Simulation summary

## In₂GaAlAs₄ (space group Cm, no. 8), at the lattice parameters of In₂GaAlSb₄
r2SCAN results
remark: without LO-TO splitting
highest optical phonon frequency at Γ: 264 cm-1

## Ni₂In₃ (space group P-3m1, no. 164), +2% equibiaxial strain in (11-20)
HSE06 results
remark: without LO-TO splitting
highest optical phonon frequency at Γ: 195 cm-1

## WNi₂Ag (space group P4/mmm, no. 123)
MACE-MPA-0 (machine-learned potential) results
remark: without LO-TO splitting
highest optical phonon frequency at Γ: 203 cm-1

## Cu2HgSiS4 (space group Pc)
PBEsol results
remark: without LO-TO splitting
highest optical phonon frequency at Γ: 504 cm-1

## Y4O4I3Br (space group Cm)
rVV10 results
remark: without LO-TO splitting
highest optical phonon frequency at Γ: 512 cm-1

## CaLaAuGa (space group F-43m, no. 216)
HSEsol results
remark: without LO-TO splitting
highest optical phonon frequency at Γ: 178 cm-1

## TiTaSi₃C₅ (space group P3m1, no. 156)
SevenNet-0 (machine-learned potential) results
remark: without LO-TO splitting
highest optical phonon frequency at Γ: 801 cm-1

## IrCu (space group P4/nmm, no. 129)
PBEsol results
remark: without LO-TO splitting
highest optical phonon frequency at Γ: 246 cm-1

## HfO₂ (space group P4₂/nmc, no. 137), -2.4% equibiaxial strain in (001)
PBEsol results
remark: without LO-TO splitting
highest optical phonon frequency at Γ: 725 cm-1
expt.: unstrained HfO2 (P21/c): highest zone-centre phonon 773 cm⁻¹ (Raman scattering)

## Cd₃SnTe₄ (space group R-3m, no. 166), at the lattice parameters of Pb₃SnTe₄
MACE-MPA-0 (machine-learned potential) results
remark: without LO-TO splitting
highest optical phonon frequency at Γ: 84 cm-1

## KRhTe2 (space group P-3m1)
PBEsol results
remark: without LO-TO splitting
highest optical phonon frequency at Γ: 205 cm-1

## Cd₄MgSeTe₄ (space group I-4m2, no. 119)
SOGGA results
remark: without LO-TO splitting
highest optical phonon frequency at Γ: 276 cm-1

## Na₂PbGeSe₄ (space group Cm, no. 8), +1.5% equibiaxial strain in (010)
r2SCAN results
remark: without LO-TO splitting
highest optical phonon frequency at Γ: 271 cm-1

## orpiment (As₂S₃)
rVV10 results
remark: without LO-TO splitting
highest optical phonon frequency at Γ: 369 cm-1

## L12 ScIr₃ (space group Pm-3m, no. 221)
LDA results
remark: without LO-TO splitting
highest optical phonon frequency at Γ: 268 cm-1

## CaGeF₆ (space group Fm-3m, no. 225)
PBEsol results
remark: without LO-TO splitting
highest optical phonon frequency at Γ: 648 cm-1

## Hf₂CSn MAX phase
SevenNet-0 (machine-learned potential) results
remark: without LO-TO splitting
highest optical phonon frequency at Γ: 445 cm-1

## Nb₄Pd (space group Fmmm, no. 69)
PBEsol results
remark: without LO-TO splitting
highest optical phonon frequency at Γ: 214 cm-1

## AlIn₃P₄ (space group Pm-3m, no. 221)
PET-OMat-S (machine-learned potential) results
remark: without LO-TO splitting
highest optical phonon frequency at Γ: 291 cm-1

## V₂C (space group R-3m, no. 166)
HSE06 results
remark: without LO-TO splitting
highest optical phonon frequency at Γ: 712 cm-1

## SrLaAgSe₃ (space group Cmcm, no. 63)
PET-OMAD-S (machine-learned potential) results
remark: without LO-TO splitting
highest optical phonon frequency at Γ: 165 cm-1

## Ca₂SSe (space group R-3m, no. 166), +1.5% equibiaxial strain in (0001)
PBEsol results
remark: without LO-TO splitting
highest optical phonon frequency at Γ: 259 cm-1

## BaAu₂SiTe₃Se (space group P1, no. 1)
r2SCAN results
remark: without LO-TO splitting
highest optical phonon frequency at Γ: 384 cm-1

## zinc-blende SiGe, ε_biax = +2.4% in the (110) plane, all other strains zero
PBEsol results
remark: without LO-TO splitting
highest optical phonon frequency at Γ: 391 cm-1
expt.: Si0.5Ge0.5 (diamond-type random alloy, Fd-3m): highest zone-centre phonon 490 cm⁻¹ (film, 300 K, Raman scattering)